DFT results

formula & space group & case & theory & remark & result & observed \\
\hline
trigonal Sr2ZnO3 & P-3m1 & - & DFT-r2SCAN & - & volume 14.4 Å^3/atom & - \\
hexagonal Ba4PdCuZn2 & P-6m2 & - & r²SCAN+D3(BJ) & - & formation energy from the elements -0.24 eV/atom & - \\
trigonal RhPt4Ag3 & P3m1 & - & DFT-PBEsol & - & volumetric mass density 16.30 g/cm^3; avg. NN distance rNN 2.744 Å; lattice parameter a 2.755 Å; unit-cell edge length c 18.70 Å; mean distance between the rhodium site and the 12 closest atoms 2.761 Å & - \\
Te2SeSO8 & Cm & +0.5% uniaxial strain along [010] & evGW0@r²SCAN & - & calculated E_gap 4.70 eV & - \\
orthorhombic Mn2CoNi & Cmmm & - & DFT-PBEsol & - & mean density of states in a window of roughly ±0.2 eV centred on EF 1.325 states/eV per atom; average electron speed at the Fermi level 2.643 10⁵ m/s; near-EF spin polarization 37.00 %; maximum local spin moment 1.061 μ_B; magnetocrystalline anisotropy energy (positive for an easy axis) 0.024 meV/atom; volumetric magnetocrystalline anisotropy Kmc (positive for easy axis, negative for easy plane) 0.379 MJ/m³ & - \\
SrCu2SiTe4 & I222 & - & SOGGA & - & formation energy from the elements -0.36 eV/atom & - \\
monoclinic Al5BNP3As2 & Pm & - & PET-MAD-S 1.6 (machine-learned potential) & - & volume 17.7 Å^3/atom & - \\
tetragonal MnAu4Cd3 & I4/mmm & - & DFT-PBEsol & - & formation energy from the elements -0.11 eV/atom & - \\
Ir6Ge2Si & P-62m & - & AM05 & - & mean density of states in a window of roughly ±0.2 eV centred on EF 0.627 states/eV per atom & - \\
tetragonal Mg2CdZnTe4 & I-42m & - & DD-RSH-CAM & - & calculated E_gap 2.73 eV & - \\
PdNi2Cd & P4/mmm & - & PET-OMat-S (machine-learned potential) & - & formation energy from the elements 0.03 eV/atom & - \\
L12 VPt3 & - & ε_biax = +1% in the (001) plane & DFT-PBEsol & - & net magnetic moment μ 0.31 μB/atom & unstrained VPt3 (Cu3Au type, Pm-3m): saturation moment per atom 0.0253 μB (atomically ordered) \\
Mg6Zn3HgS2Te8 & Cm & +1% biaxial strain in the (100) plane & DFT-PBEsol & - & calculated direct gap Eg,dir 0.598 eV & - \\
tetragonal CsMg4SbAs2 & P4/mmm & ε_biax = -1% in the (100) plane & DFT-PBEsol & - & volume 27.6 Å^3/atom & - \\
trigonal Cd5HgS5Te & P3m1 & external pressure of 2 GPa & DFT-r2SCAN & - & lattice parameter a 4.200 Å; unit-cell edge length c 20.57 Å; volumetric mass density 5.552 g/cm^3; avg. NN distance rNN 2.548 Å; d_min(S–first shell) 2.505 Å; maximum distance from S to its first-shell neighbors 2.559 Å & - \\
VMnAl2 & P4/mmm & -1.5% biaxial strain in the (001) plane & DFT-PBEsol & - & calculated E_gap 0.00 eV & - \\
La2GeBr2 & P-3m1 & +1.12% shear strain between [1-100] and [11-20] & rev-vdW-DF2 & doubtful & CBM effective mass 0.29 m0 & - \\
cubic Cu3AsS4 & P-43m & uniaxially strained by +2% along [001] & MS-B86bl & - & volume 18.6 Å^3/atom & unstrained Cu3AsS4 (Pmn21): volume 18.46 Å³/atom (diffraction) \\
orthorhombic AlNbRu2Co2 & Imm2 & - & DFT-PBEsol & - & lowest Γ-point phonon frequency excluding acoustic modes (imaginary reported as negative) -81.94 1/cm & - \\
Sc2AgZn & Pmma & +1.5% biaxial strain in the (001) plane, other dimensions held & DFT-PBEsol & - & mean density of states in a window of roughly ±0.2 eV centred on EF 0.892 states/eV per atom; strain energy Es 4.848 meV/atom; average of the two in-plane principal stresses (tension taken as positive) 2.763 GPa & - \\
triclinic C16H12N2O8PtS4 & P-1 & external pressure of 6 GPa & rVV10 & - & CBM effective mass 1.07 m0 & - \\
cubic Rb2AgRuF6 & Fm-3m & - & DFT-HSE06 & - & maximum local spin moment 0.868 μ_B & - \\
orthorhombic Sc2AlN3 & Cmc21 & - & DFT (LDA) & - & hole eff. mass (directional harmonic avg.) 0.413 m0 & - \\
triclinic Ba3SrAu2O & P1 & - & MACE-MPA-0 (machine-learned potential) & - & isotropic aggregate VS 1.355 km/s; Debye temperature from elastic constants 139.8 K & - \\
tetragonal Ba2SnGeO6 & P4/mmm & - & DFT (LDA) & - & volume 12.9 Å^3/atom & - \\
hexagonal YPtP & P-6m2 & - & LAK & - & mean density of states in a window of roughly ±0.2 eV centred on EF 0.356 states/eV per atom; average electron speed at the Fermi level 5.323 10⁵ m/s & - \\
orthorhombic HfZr3SiC2 & Cmcm & - & HSE03 & - & calculated E_gap 0.00 eV & - \\
rhombohedral In4Te2SeS & R3m & ε_biax = +2.25% in the (0001) plane & r²SCAN+D4 & - & volume 32.7 Å^3/atom & - \\
trigonal LaScAl2O6 & P-3m1 & - & DFT-r2SCAN & - & calculated E_gap 4.03 eV & - \\
Li3AgH4Se4 & P2 & on the lattice of NaLi3H4Se4 & DFT (LDA) & - & calculated E_gap 1.97 eV & - \\
orthorhombic Ti6NbAl5 & Cmmm & - & DFT-r2SCAN & - & formation energy from the elements -0.37 eV/atom & - \\
orthorhombic Zr2Zn3Al3 & Pmmm & ε_biax = +0.75% in the (100) plane & DFT-r2SCAN & - & lattice parameter a 4.033 Å; lattice parameter b 4.107 Å; unit-cell edge length c 8.105 Å; volumetric mass density 5.684 g/cm^3; avg. NN distance rNN 2.853 Å; d_min(Zn–first shell) 2.846 Å & - \\